In experiments on InGaO3 (P63/mmc), the volume is 11.42 Å³/atom (diffraction). Calculations on the indium gallium oxide InGaO3 (Cm, #8) with PBEsol yield a volume of 12 Å³/atom.

Calculations on the indium aluminum phosphide In2AlP3 (Cc, #9) with r2SCAN yield a volume of 24 Å³/atom.

Calculations on ScAg2 intermetallic (I4/mmm, #139) with PET-OMAD-S (machine-learned potential) yield a volume of 18 Å³/atom.

Calculations on In3Ga3AsSb5 (Cm, #8) with r2SCAN yield a volume of 31 Å³/atom.